{"formula": "AlB3O6", "sg": "P-31m", "xc": "HSE", "calculated E_g [eV]": 8.13}
{"formula": "Re2BeSi3", "sg": "C2", "xc": "r²SCAN", "ρ [g/cc]": 10.51, "E_coh per atom [eV atom⁻¹]": 5.86}
{"formula": "La₂CoRhO₆", "sg": "C2/m, no. 12", "xc": "r²SCAN+U", "ρ [g/cc]": 7.21, "energy relative to the most stable decomposition products [meV atom⁻¹]": -1, "density of states at the Fermi energy [per eV per atom]": 0.07}
{"formula": "NiZn₁₁Ga₂", "sg": "C2/m, no. 12", "xc": "r²SCAN", "V/N [Å^3/atom]": 14.5}
{"formula": "TaNF", "sg": "C2/m", "xc": "r²SCAN", "formation energy [eV atom⁻¹]": -2.12}
{"formula": "B33 HfNi", "case": "(111)-oriented surface, spin polarization neglected", "xc": "r²SCAN", "work function φ [eV]": 4.06}
{"formula": "SiB4CO6", "sg": "F-43m", "xc": "AFQMC on the volume (against r²SCAN)", "relative AFQMC correction to the equilibrium volume [%]": -0.1}
{"formula": "NiP2", "sg": "Pnma", "measured": "NiP2 (C2/c): volume 14.59 Å³/atom (diffraction)", "xc": "r²SCAN", "V/N [Å^3/atom]": 14.9}